ordered Hf0.5Zr0.5S0.5Se1.5 [P3m1, trigonal], point defect As_Se (site 1 of 3), 1 of 12 replaced
functional: HSE06
remark: doubtful
net spin moment of the cell: 0.000 μB
largest spin moment on one atom: 0.000 μB

La2PtAu [Amm2, orthorhombic], (010)-oriented surface, 5.9 Å thick
functional: optB88-vdW
surface energy: 1.32 J/m²

ordered GeS0.5Se0.5 [P2_1/m, monoclinic], ultrathin sheet, 1L
functional: rVV10
mean distance to the nearest neighbour: 2.499 Å
height between the outermost atoms: 2.532 Å
lattice constant a: 3.881 Å
lattice constant b: 4.377 Å

zabuyelite (Li2CO3) [C2/c, monoclinic]
functional: PBE0@PBE
computed band gap: 8.02 eV
measured: optical gap 7.5 eV (roughly, between 7.1 and 7.6 eV by the onset's assumed shape, at 295 K, by reflection electron energy loss spectroscopy)

Li2O [Fm-3m, cubic]
functional: HSE06@PBE
computed widest gap near the Fermi level: 6.667 eV
computed gap between filled and empty levels: 6.667 eV
measured: band gap 8.0 eV

ordered In1.5Ga0.5O3 [R3, rhombohedral], neutral point defect V_In (site 1 of 3), 40-atom supercell, referenced to the pure elements
functional: SevenNet-l3i5 (machine-learned potential)
formation energy: 7.47 eV

ordered InBr0.5I0.5 [Amm2, orthorhombic], point defect Cl_Br, 1 of 6 replaced
functional: PBE
computed widest gap near the Fermi level: 1.244 eV
computed gap between filled and empty levels: 1.244 eV

α-quartz GeO2 [P3121], (0001) surface, 9.4 Å film
functional: HSE06@PBE
electron affinity: 4.55 eV

InGaAl2P4 [P-42m], Sn substituting for In, 1 in 4
functional: PBE
substitution energy: 1.28 eV

HfMoN2 [P-6m2, hexagonal]
functional: PET-MAD-S 1.6 (machine-learned potential)
volume: 10.6 Å³ per atom

MoSn2 [P6222], (0001) surface, 12.3 Å film
functional: HSEsol
work function: 3.97 eV

RuPt [P4/mmm]
functional: PBEsol
remark: doubtful
energy of mixing from Pt and Ru in the Fm-3m structure: 14.96 meV/atom

TiMo3S8 [P-6m2, hexagonal], neutral point defect S_i, supercell of 36 atoms
functional: LDA
density of states within about 0.4 eV of the Fermi level: 0.173 states/eV per atom

ordered Hf1.5Ti1.5CrN4 [Immm, orthorhombic]
functional: SCAN
net magnetic moment: 0.34 μB per atom

rocksalt HfC [Fm-3m, cubic], (001)-oriented surface, 11.6 Å thick
functional: SevenNet-0 (machine-learned potential)
surface energy: 1.72 J/m²
measured: HfC (phase not stated): mean surface energy 2.13 J/m² (1723 K, multiphase equilibrium)

ZrSnGe4Si2O16 [Cm]
functional: PBE
remark: doubtful: it includes the strain energy of another functional's geometry
formation energy: -1.88 eV per atom

ordered Hf1.5Zr0.5Mo0.5W0.5N3 [R3, rhombohedral]
functional: PBEsol
computed band gap: 0.00 eV

ordered MgSe0.25Te0.75 [P3m1, trigonal], (11-20)-oriented surface, 9.0 Å thick
functional: PBE
electron affinity: 3.35 eV

tetrataenite (NiFe), (110)-oriented surface, 8.7 Å thick
functional: PBE
remark: doubtful: it includes the strain energy of another functional's geometry
surface energy: 2.36 J/m²

TeSe [C2, monoclinic], (100)-oriented surface, 22.3 Å thick
functional: PBE
electron affinity: 4.67 eV

ordered Mg0.5Zn0.5F2 [Cmmm, orthorhombic], neutral point defect V_F (next to 1 Mg and 2 Zn), biaxially strained by -2% in the (001) plane (tetragonal {001}), cell of 24 atoms
functional: PBE
mean outward shift of the defect site's first shell of neighbours: -0.074 Å
largest shift of a host atom: 0.145 Å

Sn2Si4C5Ge [Pm, monoclinic], point defect Al_Sn (4-fold site), 1 of 4 replaced
functional: r2SCAN
lattice constant a: 4.611 Å
lattice constant b: 3.171 Å
lattice constant c: 10.57 Å
mean distance from the doped site to its 2 nearest neighbours: 2.128 Å
change in volume per atom: -2.768 %

In6Te3SeS2, ultrathin sheet
functional: PBE0@PBE
computed band gap: 2.72 eV

Cs2PbSnCl6 [P4/mmm, tetragonal]
functional: PBE
volume: 36.7 Å³ per atom

CoNiSi2 [P2_1, monoclinic], (001)-oriented surface, 13.3 Å thick
functional: PBEsol
work function: 4.83 eV

LaY3Se4 [Pm-3m, cubic]
functional: r2SCAN
density of states within about 0.4 eV of the Fermi level: 0.508 states/eV per atom

Zn4ZrP2As2 [P4/mmm, tetragonal], point defect Ge_As (8-fold site), 12.5% Ge substitution
functional: PBE
density of states within about 0.4 eV of the Fermi level: 0.190 states/eV per atom

Cu2HgSiSe4 [I-4], Ge substituting for Si, 1 in 4
functional: vdW-DF
remark: doubtful: it includes the strain energy of another functional's geometry
substitution energy: 0.26 eV

HfGeTe4 [Cmc21], (110) surface, 3.8 Å film
functional: PET-OMat-S (machine-learned potential)
surface energy: 0.30 J/m²

B2 LiAg
functional: revPBE
formation energy: -0.23 eV per atom

TiNbRu4Al2 [R-3m, rhombohedral], (10-10)-oriented surface, 3.8 Å thick
functional: PBE
density of states within about 0.2 eV of the Fermi level: 0.953 states/eV per atom

AlB2-type CaGa2, (11-20)-oriented surface, 6.5 Å thick
functional: r2SCAN
remark: doubtful: it includes the strain energy of another functional's geometry
surface energy: 1.15 J/m²